## TiPt$_{2}$Cu (space group I4/mmm)
rSCAN results
mean density of states in a window of roughly ±0.2 eV centred on E$_{F}$: 0.425 states/eV per atom
avg. Fermi velocity v$_{F}$: 5.024 10⁵ m/s

## CsTl$_{2}$I$_{3}$ (space group P$\bar{3}$m1)
GGA-PBEsol results
effective mass of electrons: 0.38 m_e

## lithium hexafluorogermanate (space group P$\bar{3}$1m)
r²SCAN results
remark: without LO-TO splitting
highest optical phonon frequency at Γ: 619 cm-1

## Rb$_{2}$AgInF$_{6}$ (space group Fm$\bar{3}$m)
GLLB-SC results
theoretical energy gap: 5.1 eV

## HfZr$_{2}$Ti$_{3}$Al$_{6}$ (space group C2/m)
WC results
mean density of states in a window of roughly ±0.4 eV centred on E$_{F}$: 0.818 states/eV per atom

## NaTl3Br4 (space group Cmmm)
LAK results
theoretical smallest direct gap: 2.511 eV

## MgGa (space group Cmmm)
HSE results
theoretical energy gap: 0.0 eV

## MnAuF$_{6}$ (space group R$\bar{3}$)
GGA-PBEsol results
magnetic moment per atom: 0.2 μ_B/atom

## cubic sodium metatantalate (space group Pm$\bar{3}$m)
r²SCAN results
theoretical smallest direct gap: 3.568 eV
measured: NaTaO3 (perovskite, Pnma): band gap 3.96 eV

## L12 Fe3Ga (space group Pm-3m), +2% biaxial strain in the (001) plane, other dimensions held
vdW-DF2 results
mean density of states in a window of roughly ±0.2 eV centred on E$_{F}$: 0.524 states/eV per atom
avg. Fermi velocity v$_{F}$: 2.611 10⁵ m/s
spin polarisation near the Fermi level: -54.71 %
largest atomic spin magnetic moment: 2.414 μ_B
E$_{strained}$ − E$_{unstrained}$: 8.707 meV atom⁻¹
average in-plane stress (tensile positive): 5.259 GPa
measured: unstrained Fe3Ga (Fm-3m): ordered moment 1.5 μB (for Fe, 298 K, site A)

## indium monoantimonide (space group I4$_{1}$/amd)
HSEsol results
remark: doubtful: it relaxed to a cell whose proportions differ from the given one's by over 8%
theoretical energy gap: 0.0 eV
measured: InSb (sphalerite, F-43m): band gap 0.18 eV (at Γ)

## ordered K$_{0.5}$Na$_{0.5}$InIBr (space group P2/m)
r²SCAN results
remark: doubtful
effective mass of electrons: 0.44 m_e

## NiAs-type palladium monotelluride, [1$\bar{1}$00] axis strained uniaxially by -1.2%
r²SCAN results
lowest zone-centre optic mode frequency (negative when imaginary): 71.80 cm-1

## CuSbS (space group C2/m), under 3 GPa
AM05 results
atomic volume: 19 Å³ per atom

## MoVSe4 (space group P-6m2)
rVV10 results
magnetic moment per atom: 0.2 μ_B/atom

## IrCuAl$_{4}$ (space group R$\bar{3}$m)
r²SCAN results
bulk resistivity at room temperature: 9 micro-ohm cm

## CdHg3Zn4Te8 (space group P3m1)
r²SCAN results
remark: without LO-TO splitting
highest optical phonon frequency at Γ: 192 cm-1

## Cs2ThBr5I (space group I4mm), +1.6% strain applied along the [100] axis
HSE results
atomic volume: 44 Å³ per atom

## La$_{2}$AgF$_{8}$ (space group C2/m)
HSE results
lowest zone-centre optic mode frequency (negative when imaginary): 51.11 cm-1

## BaSrAuAs (space group F$\bar{4}$3m)
GGA-PBEsol results
hole eff. mass (directional harmonic avg.): 0.224 m_e
modulus of rigidity (Hill average): 24.63 GPa
Hill Young's modulus E$_{H}$: 62.39 GPa
elastic stiffness constant C$_{11}$: 88.68 GPa
elastic stiffness constant C$_{12}$: 22.52 GPa

## ordered In$_{0.375}$Ga$_{0.625}$As (space group R3m)
PET-OMAD-S (machine-learned potential) results
atomic volume: 25 Å³ per atom

## CaAuSb (space group P6$_{3}$mc)
PET-OMAD-S (machine-learned potential) results
lowest zone-centre optic mode frequency (negative when imaginary): 52.22 cm-1

## NbFePt$_{2}$ (space group P4/mmm), cell parameters taken from NbZnPt$_{2}$
LDA results
magnetic moment per atom: 0.2 μ_B/atom

## Ta$_{5}$VPd$_{4}$ (space group Cmmm)
GGA-PBEsol results
remark: doubtful: it relaxed to a cell whose proportions differ from the given one's by over 8%
mean density of states in a window of roughly ±0.4 eV centred on E$_{F}$: 0.771 states/eV per atom
modulus of rigidity (Hill average): 65.09 GPa
Hill Young's modulus E$_{H}$: 177.4 GPa
maximum zone-centre vibrational frequency of the computational cell: 237.4 cm-1
Ta$_{3}$Pd$_{2}$–V$_{3}$Pd$_{2}$ mixing energy (I4/mmm endmembers as reference): 3.002 meV atom⁻¹
ν$_{VRH}$: 0.363

## wurtzite ZnTe (space group P63mc), +1.5% biaxial strain in the (10-10) plane
r²SCAN results
atomic volume: 29 Å³ per atom
measured: unstrained ZnTe (P63mc): volume 27.59 Å³/atom (diffraction)

## Sc$_{2}$RuCo$_{3}$ (space group R$\bar{3}$m)
r²SCAN results
atomic volume: 14 Å³ per atom

## PbO2 (space group C2/m), +3% uniaxial strain along [010]
GGA-PBEsol results
mean density of states in a window of roughly ±0.2 eV centred on E$_{F}$: 0.184 states/eV per atom
E$_{strained}$ − E$_{unstrained}$: 5.734 meV atom⁻¹
tension-positive uniaxial stress: 4.029 GPa

## platinum, [111] axis strained uniaxially by +1%
HSE results
theoretical energy gap: 0.0 eV
measured: unstrained Pt (Fm-3m): band gap 0 eV (a metal, no gap)

## ordered Zr$_{0.5}$Ti$_{0.5}$GeO$_{4}$ (space group Immm)
LDA results
theoretical energy gap: 1.3 eV

## ZrRhNiGa (space group F$\bar{4}$3m)
r2SCAN-L results
theoretical energy gap: 0.0 eV

## Sr$_{3}$ZnIn$_{2}$ (space group P4/mmm), cell parameters taken from Sr$_{3}$MgIn$_{2}$
HSE results
theoretical energy gap: 0.0 eV

## Sc7InO12 (space group Pm)
r2SCAN+rVV10 results
atomic volume: 10 Å³ per atom